Computed values

crystal, space group, case, theory, cell volume per atom [Å³ per atom], observed
hexagonal MoNbSe₄, P6̄m2, -, PBE+D3(BJ), 20.3, -
rhombohedral N₅NbTi₄, R3̄m, uniaxial [112̄0] strain of +1.5%, PET-MAD-S 1.6 (machine-learned potential), 9.8, -
orthorhombic CaIPSr, Pmm2, -, MACE-MPA-0 (machine-learned potential), 43.1, -
Al (aluminum), -, -, r²SCAN, 15.9, volume 16.41 Å³/atom (diffraction)
rhombohedral In₂S₃ (indium sulfide), R3̄c, ε_biax = -1% in the (101̄0) plane, PET-OMat-S+D3(BJ) (machine-learned potential), 22.0, unstrained In2S3 (R-3c): volume 21.83 Å³/atom (diffraction)
orthorhombic Cl₂CsCu, Cmcm, -, GGA-PBEsol, 25.7, -
monoclinic Al₃Ga₄InN₈, Cm, uniaxial [001] strain of +3%, GGA-PBE, 12.0, -
rhombohedral C₃NbTa₂V, R3m, at a pressure of 5 GPa, GGA-PBEsol, 11.4, -
pyrochlore indium germanate, -, uniaxial [111] strain of +1.2%, MACE-MPA-0 (machine-learned potential), 11.0, "unstrained In2Ge2O7 (C2/m): volume 12.73 Å³/atom (300 K, diffraction)"
CuIn5O8, F-43m, -, MACE-MPA-0 (machine-learned potential), 13.9, -
tetragonal LaNi₂S₆Y, P4/mmm, -, PET-MAD-S 1.6 (machine-learned potential), 17.9, -
rhombohedral Al₂BiO₆Sc, R3, ε_biax = +3% in the (0001) plane, GGA-PBE, 11.2, -